Computed values

LiPbIrH$_{6}$ [F-43m] by LDA -> formation energy -0.3 eV per atom
HfTiNiW$_{3}$ [R3m] by r2SCAN -> formation energy 0.0 eV per atom
Ti3Mn2Fe [P4/mmm], +3% biaxial strain in the (001) plane by r2SCAN (remark: doubtful; without LO-TO splitting) -> top zone-centre optical mode 252 cm⁻¹
Be$_{2}$CdZnSe$_{4}$ [P3m1] by HSE06 -> theoretical minimum direct band gap 2.297 eV, hole effective mass (harmonic mean over directions) 0.458 m_0
Ge$_{3}$Se$_{2}$Te [C2/c] by TASK (remark: doubtful: the gap is so narrow that the bands may be inverted) -> m$_{e}$* 0.04 m_0
GaAlB$_{2}$N$_{4}$ [Pm] by M05 -> theoretical minimum direct band gap 6.557 eV
PbCdSn$_{2}$Te$_{2}$Se$_{2}$ [Pmmm] by HSE06 -> formation energy -0.4 eV per atom
Pt$_{3}$Ag [Cmmm] by r2SCAN -> V/N 16 Å3/atom; vs experiment: Pt3Ag (Pm-3m): volume 14.83 Å³/atom (diffraction)
PtPbF$_{6}$ [R-3] by r2SCAN -> hole effective mass (harmonic mean over directions) 2.014 m_0
VFe3 [Pm-3m] by PBEsol (remark: doubtful) -> theoretical E$_{gap}$ 0.0 eV
Ca$_{2}$InGaN$_{2}$ [P4mm] by vdW-DF3-opt1 -> V/N 17 Å3/atom
Ga$_{3}$PAs$_{2}$ [I-4m2], (001) in-plane biaxial strain of +1.2% by GFN1-xTB (tight binding) -> total energy per atom referenced to zero strain 1.853 meV/atom, avg. in-plane stress (+ = tension) 1.041 GPa